crystal & space group & case & experimental value & functional & remark & result \\
\hline
tetragonal KCuTiN2 & P-4m2, #115 & biaxial ε∥ = +0.5%, (001) plane & - & DFT (PBEsol) & - & (001) out-of-plane strain -0.208 % \\
MgTi2S2Se2 & C2/m & - & - & DFT (PBEsol) & - & density 4.399 g cm⁻³; mean nearest-neighbour (NN) spacing 2.493 angstrom; unit-cell parameter a 13.55 angstrom; b-axis length 3.454 angstrom; c-axis length 5.998 angstrom; β (conventional cell) 113.1 ° \\
tetragonal Cr2SO6 & P4_2/mnm, #136 & - & - & PBE+U & - & highest spin magnetic moment among all atomic sites 2.850 Bohr magnetons \\
tetragonal Li2PbNb2O7 & I4/mmm, #139 & - & - & DFT (PBE) & - & mh* (harmonic average over directions) 1.097 m0 \\
orthorhombic GeSb2Se2Te2 & Imm2, #44 & - & - & DFT (r2SCAN) & - & V/N 30.1 A^3/atom \\
orthorhombic MgZn3O4 & Amm2, #38 & uniaxial [010] strain of -3% & - & CHGNet 0.3.0 (machine-learned potential) & - & V/N 12.7 A^3/atom \\
tetragonal Ba2ZrPbO6 & P4/mmm, #123 & - & - & DFT (PBEsol) & - & unit-cell parameter a 4.232 angstrom; c-axis length 8.420 angstrom; density 7.368 g cm⁻³; mean nearest-neighbour (NN) spacing 2.270 angstrom; minimum first-shell distance around Pb 2.116 angstrom; distance from lead to the furthest atom in its first coordination sphere 2.154 angstrom \\
orthorhombic TiTaMo & Imma, #74 & - & - & DFT-LDA & - & DOS near EF (about ±0.2 eV) 0.843 states/eV per atom \\
SnPbZrTiO6 & Pmm2 & - & - & DFT (PBEsol) & doubtful: the result may have an error that comes from the set-up or the analysis & me* 0.49 m0 \\
rhombohedral Ga2SeS & R3m, #160 & under an applied pressure of 6 GPa & - & PET-OMat-S+D3(BJ) (machine-learned potential) & - & V/N 20.3 A^3/atom \\
LiGaS2 & P21 & +3.6% uniaxial strain along [100] & unstrained LiGaS2 (Pna21): volume 20.01 Å³/atom (diffraction) & DFT (PBEsol) & - & V/N 20.6 A^3/atom \\
tetragonal TeMoO6 & P4/mmm, #123 & under an applied pressure of 5 GPa & - & DFT (PBEsol) & - & V/N 13.3 A^3/atom \\
orthorhombic BaIn2Al2 & Imm2, #44 & biaxial ε∥ = +3.6%, (001) plane & - & DFT (PBEsol) & - & DOS near EF (about ±0.2 eV) 0.346 states/eV per atom; E_strain 13.85 meV/atom; avg. in-plane stress (+ = tension) 2.103 GPa \\
In4PAs2Sb & I-42m & - & - & PET-OMAD-S (machine-learned potential) & - & single-crystal elastic constant C44 34.63 GPa; νH 0.297; empirical-model Hv 3.800 GPa; longitudinal acoustic velocity (polycrystalline average) 3.991 km s⁻¹; isotropic aggregate VS 2.145 km s⁻¹; θD from the mean sound velocity 232.3 K \\
In3GaSe3S & - & sheet, -1.5% biaxial strain in its plane & - & DFT (PBEsol) & - & mh* (harmonic average over directions) 0.290 m0; E_strain 3.676 meV/atom; average in-plane stress (tensile positive) -1.236 N/m \\
monoclinic KFeHf2F11 & Cm, #8 & - & - & PBE+U & - & highest spin magnetic moment among all atomic sites 3.800 Bohr magnetons \\
Cu2O & Pn-3m & -1.5% uniaxial strain along [111] & - & MACE-MPA-0+D3(BJ) (machine-learned potential) & - & E_strain 0.087 meV/atom; uniaxial stress (tension positive) -0.143 GPa \\
tetragonal HfVO4 & P-42_1m, #113 & biaxial ε∥ = +1%, (001) plane & - & MACE-MPA-0 (machine-learned potential) & - & E_strain 2.319 meV/atom; avg. in-plane stress (+ = tension) 1.315 GPa \\
monoclinic LiSbS2 & C2/c, #15 & biaxial ε∥ = +1%, (100) plane & - & MACE-MPA-0 (machine-learned potential) & - & V/N 21.8 A^3/atom \\
tetragonal KCoO4 & I4_1/a, #88 & - & - & PET-OMat-S (machine-learned potential) & without LO-TO splitting & top zone-centre optical mode 855 cm⁻¹ \\
GaGe2SbS5 & - & atomically thin sheet & - & PET-MAD-S 1.6 (machine-learned potential) & - & heat of formation -0.32 eV/atom \\
hexagonal Ti2PBr & P-6m2, #187 & biaxial ε∥ = +1%, (0001) plane & - & DFT (PBE) & - & DOS near EF (about ±0.2 eV) 0.711 states/eV per atom; average band velocity magnitude at EF 2.079 10⁵ m/s; E_strain 1.704 meV/atom; avg. in-plane stress (+ = tension) 1.623 GPa \\
monoclinic MgCdCu4Si2Se8 & Pm, #6 & - & - & DFT (PBEsol) & - & V/N 21.8 A^3/atom \\
Mn3C & Cmcm & at 6 GPa & - & DFT (PBEsol) & doubtful & DOS near EF (about ±0.2 eV) 1.089 states/eV per atom \\